{"compound": "MoTiW₂Se₈", "space_group": "Pmm2, No. 25", "system": "under 1.5 GPa", "method": "r2SCAN+D3(BJ)", "calculated energy band gap [eV]": 0.00}
{"compound": "Hf₃PbSe₈", "space_group": "Cmmm, No. 65", "system": "+1.5% uniaxial strain parallel to [010]", "method": "SevenNet-l3i5 (machine-learned potential)", "strain energy per atom [meV atom⁻¹]": 1.499, "tension-positive uniaxial stress [GPa]": 1.125}
{"compound": "LaGa2", "space_group": "P6/mmm", "method": "DFT (PBEsol)", "theoretical density [g cm⁻³]": 6.676, "mean NN distance [Å]": 2.744, "lattice parameter along the a axis [Å]": 4.274, "c-axis length [Å]": 4.378, "mean distance between the gallium site and the 3 closest atoms [Å]": 2.467, "experimental value": "a = 4.32, c = 4.396 Å (AlB2 type)"}
{"compound": "willemite-II Si₃N₄", "space_group": "I4̄3d, No. 220", "method": "PBE+D3(BJ)", "calculated energy band gap [eV]": 4.06, "experimental value": "Si3N4 (amorphous): band gap 5.0 eV (stoichiometric)"}
{"compound": "Ag2MgGeS4", "space_group": "I-4", "method": "DFT (PBEsol)", "hole conductivity effective mass (directional harmonic mean) [m_0]": 0.546}
{"compound": "BiTaC2", "space_group": "P63mc", "method": "DFT-LDA", "atomic volume [Å³/atom]": 17.9}
{"compound": "SnWS₄", "space_group": "Imma, No. 74", "method": "DFT (PBEsol)", "wavenumber of the lowest-lying optical phonon at the Brillouin zone centre (negative if imaginary) [cm-1]": -45.74}
{"compound": "rutile MgF₂", "system": "+0.8% uniaxial strain parallel to [110]", "method": "vdW-DF-C09", "CBM effective mass [m_0]": 0.52}
{"compound": "MgLi₄", "space_group": "C2/m, No. 12", "system": "-3% (001) biaxial strain", "method": "DFT (PBEsol)", "atomic volume [Å³/atom]": 19.4}
{"compound": "BiScO₃", "space_group": "Cm, No. 8", "method": "DFT (PBEsol)", "average distance from the Bi site to its first coordination shell [Å]": 2.351}
{"compound": "NbVO₄", "space_group": "Cmmm, No. 65", "method": "r2SCAN meta-GGA", "magnetic moment per atom [μ_B/atom]": 0.32}
{"compound": "ordered FeSe₀.₅Te₀.₅", "space_group": "Pmmn, No. 59", "system": "-2.4% uniaxial strain parallel to [001]", "method": "DFT (PBEsol)", "N(E) within ~0.2 eV of EF [states/eV per atom]": 0.988, "spin polarization ratio near the Fermi energy [%]": -18.38, "maximum site-projected spin moment [Bohr magnetons]": 1.519, "strain energy per atom [meV atom⁻¹]": 3.749, "tension-positive uniaxial stress [GPa]": -3.128}
{"compound": "ordered In₀.₈Al₀.₂P", "space_group": "R3m, No. 160", "system": "constrained to the In₄AlAs₅ lattice", "method": "DFT (PBEsol)", "CBM effective mass [m_0]": 0.03}
{"compound": "Al₂Ru", "space_group": "I4/mmm, No. 139", "system": "under 12 GPa", "method": "MACE-MPA-0 (machine-learned potential)", "atomic volume [Å³/atom]": 13.0}
{"compound": "ZnMg₂O₃", "space_group": "Immm, No. 71", "system": "+1% (010) biaxial strain", "method": "DFT (PBE)", "calculated minimum direct band gap [eV]": 3.174}
{"compound": "HfV2TiSi4", "space_group": "R3m", "method": "MACE-MPA-0 (machine-learned potential)", "atomic volume [Å³/atom]": 15.1}
{"compound": "ordered Sn₀.₂₅Si₀.₇₅C", "space_group": "P4̄3m, No. 215", "method": "GFN1-xTB (tight binding)", "atomic volume [Å³/atom]": 11.7}
{"compound": "TiRuO3", "space_group": "Cc", "method": "SevenNet-l3i5 (machine-learned potential)", "atomic volume [Å³/atom]": 10.4}
{"compound": "SnSi₅C₆", "space_group": "P3m1, No. 156", "system": "-2% uniaxial strain parallel to [0001]", "method": "HSE06@PBE", "calculated energy band gap [eV]": 1.85}
{"compound": "SmRu3Si2", "space_group": "P6/mmm", "method": "DFT (PBEsol)", "N(E) within ~0.2 eV of EF [states/eV per atom]": 2.022, "spin polarization ratio near the Fermi energy [%]": 61.70, "maximum site-projected spin moment [Bohr magnetons]": 5.276}
{"compound": "ordered Zr₀.₅Ti₀.₅Se₂", "space_group": "P2₁/m, No. 11", "method": "SevenNet-l3i5 (machine-learned potential)", "E_form [eV per atom]": -1.13}
{"compound": "SnS₂", "system": "sheet, +4% uniaxial strain along the shortest lattice vector", "method": "DFT (PBEsol)", "strain energy per atom [meV atom⁻¹]": 11.57, "uniaxial membrane stress (negative in compression) [N/m]": 2.409}
{"compound": "GeTe", "space_group": "F-43m", "method": "CHGNet 0.3.0 (machine-learned potential)", "atomic volume [Å³/atom]": 36.6, "experimental value": "GeTe (Fm-3m): volume 27.16 Å³/atom (diffraction)"}
{"compound": "ReWTe₄", "space_group": "P6̄m2, No. 187", "method": "DFT (PBE)", "remark": "doubtful: it includes the strain energy of another functional's geometry", "E_form [eV per atom]": 0.17}
{"compound": "CsSnClBr2", "space_group": "P4/mmm", "method": "DFT-LDA", "remark": "doubtful: the gap is so narrow that the bands may be crossed or inverted", "calculated minimum direct band gap [eV]": 0.041, "experimental value": "CsSnClBr2 (alloy, Pm-3m): band gap 2.1 eV (diffuse reflectance)"}
{"compound": "AlNi₈Ta₃", "space_group": "R3m, No. 160", "method": "PET-OMat-S (machine-learned potential)", "E_form [eV per atom]": -0.28}
{"compound": "TiTlCsH₆", "space_group": "P3m1, No. 156", "method": "DFT (PBE)", "VRH shear modulus G [GPa]": 7.68, "aggregate Young's modulus Y (VRH) [GPa]": 18.93, "C11 [GPa]": 27.40, "C12 [GPa]": 4.19, "C13 [GPa]": 9.17}
{"compound": "hexagonal GaP", "method": "GW (G0W0@PBE)", "calculated minimum direct band gap [eV]": 2.244, "experimental value": "GaP (P63mc): band gap 2.19 eV (nanostructure, film, 10 K, photoluminescence excitation)"}
{"compound": "SnFe₃", "space_group": "P6₃/mmc, No. 194", "system": "spin-unpolarized", "method": "WC", "remark": "doubtful: it includes the strain energy of another functional's geometry", "E − EFM (reference started ferromagnetic) [meV per Fe atom]": 375.4}
{"compound": "GaSc₂N₃", "space_group": "P3̄m1, No. 164", "method": "r2SCAN meta-GGA", "lattice parameter along the a axis [Å]": 3.136, "c-axis length [Å]": 7.538, "theoretical density [g cm⁻³]": 5.216, "mean NN distance [Å]": 2.192, "min. Sc–1NN distance [Å]": 2.216, "distance from scandium to the furthest atom in its first coordination sphere [Å]": 2.235}
{"compound": "NbHfN₂", "space_group": "C2/m, No. 12", "system": "C2/m configuration", "method": "r2SCAN meta-GGA", "theoretical density [g cm⁻³]": 11.12, "mean NN distance [Å]": 2.214, "lattice parameter along the a axis [Å]": 16.25, "b lattice parameter [Å]": 3.123, "c-axis length [Å]": 5.608, "cell angle beta (conventional cell) [degrees]": 109.5}
{"compound": "Al₂YTiO₆", "space_group": "P3̄m1, No. 164", "system": "sheared by +6.75% between the [11̄00] and [0001] axes", "method": "PW91", "spin polarization ratio near the Fermi energy [%]": 100, "maximum site-projected spin moment [Bohr magnetons]": 0.838}